DFT results

LaGdGe₂Sn₂ [Pmm2], SL with (m, n) = (2, 2)
functional: DFT-PBE
net moment: 1.2 μB per atom

EuCd₂As₂ [P3̄m1]
functional: DFT (LDA)
net moment: 1.4 μB per atom
lab value: saturation moment per atom 1.42 μB (trigonal layered, in a saturating field, 2 K, SQUID magnetisation)

NiSO, sheet, two layers, turned 180°, O over S
functional: rev-vdW-DF2
net moment: 0.3 μB per atom

VTe2, sheet, two layers, turned 180°, Te over a hollow
functional: rev-vdW-DF2
net moment: 0.3 μB per atom

MnNi3Al4 [P4/mmm]
functional: DFT-PBE
net moment: 0.2 μB per atom

Fe2PdNi [P4/mmm]
functional: DFT (LDA)
net moment: 1.6 μB per atom

FePdNiPt [P4/mmm], SL with (m, n) = (1, 1)
functional: DFT (LDA)
net moment: 1.1 μB per atom

HfFeNi [P4̄m2], SL with (m, n) = (2, 2)
functional: DFT (LDA)
net moment: 0.5 μB per atom